Calculations on the YAlCO(11-20) surface (P6_3mc, hexagonal) (5.1 Å film) with hybrid DFT (HSE06) yield an electron affinity of 2.39 eV.
With BEEF-vdW, we obtain for Ti3VC2N2 (Cm, monoclinic) a density of states within about 0.2 eV of the Fermi level of 0.440 states/eV per atom.
Calculations on PtCu3 (I4/mmm, tetragonal) with DFT (PBEsol) yield a calculated band gap of 0.00 eV. Experiment gives PtCu3 (disordered fcc (A1), Fm-3m) a band gap of 0 eV (metallic, no gap).
Calculations on an In-for-Ge substitution (next to 2 Ge and 2 Si) in GeSi2 (Fmmm, orthorhombic) (1 in 12) with vdW-DF2 (remark: doubtful: it includes the strain energy of another functional's geometry) yield a substitution energy of 0.86 eV.
Calculations on a neutral Li-site vacancy in double perovskite LiLa2SbO6 (40-atom cell, from the pure elements) with DFT (PBEsol) yield a formation energy of 5.24 eV.
Calculations on an Ag-for-Zn substitution in CaScZn4 (F-43m, cubic) (1 in 16) with DFT (LDA) (remark: doubtful: it includes the strain energy of another functional's geometry) yield a substitution energy of 0.11 eV.
With DFT (r2SCAN), we obtain for a Cd-for-Ag substitution in MgLaAg2 (P6_3/mmc, hexagonal) (1 in 16) a lattice constant a of 4.874 Å, a lattice constant c of 9.399 Å, a mean distance from the doped site to its 11 nearest neighbours of 3.153 Å and a change in volume per atom of 0.586 %.
Calculations on the Bi2AsS2(010) surface (C2/m, monoclinic) (8.1 Å film) with DFT (PBEsol) yield a surface energy of 0.59 J/m².
Calculations on a Sc-for-Ti substitution (site 2 of 2) in ordered Hf0.5Ti0.5S0.25Se1.75 (P3m1, trigonal) (25% Sc) with HSEsol (remark: doubtful: the average over energy may be far from the value at the Fermi level itself, and can even change the other way) yield a density of states within about 0.4 eV of the Fermi level of 0.111 states/eV per atom.
With rev-vdW-DF2, we obtain for the Pd4Ag3(101) surface (I4/mmm, tetragonal) (8.3 Å film) a density of states within about 0.2 eV of the Fermi level of 0.939 states/eV per atom.
With DFT (r2SCAN), we obtain for the Zr2AuZn(110) surface (P4/mmm, tetragonal) (4.4 Å film) a mean distance to the nearest neighbour of 2.824 Å, a distance between the film's outermost nuclei of 2.270 Å and a shortest distance between two atoms of 2.816 Å.
With DFT (PBEsol), we obtain for Ga5AlP4As2 (Pm, monoclinic) a formation energy of -0.39 eV per atom.
Calculations on Co5Ni (Pm) with OFR2 yield a magnetic moment of 1.48 μB per atom.
Calculations on Re substituting for Zn in ZnO2 (Pa-3) (1 in 8) with DFT (PBEsol) yield a lattice constant a of 4.919 Å, a mean distance from the doped site to its 6 nearest neighbours of 1.879 Å and a change in volume per atom of 3.011 %.
Calculations on ZrS3 (P2_1/m, monoclinic) with DFT (PBEsol) yield a calculated smallest direct gap of 1.021 eV. Experiment gives ZrS3 (P21/m) a smallest direct gap of 2.57 eV (ZrSe3 type, single crystal, E perpendicular to b, optical absorption).
Calculations on ordered PbSe0.5Te0.5 (R3m, rhombohedral) with hybrid DFT (HSE06) yield a calculated band gap of 1.40 eV. Experiment gives PbSe0.5Te0.5 (alloy, Fm-3m) a band gap of 0.3 eV (300 K, optical gap).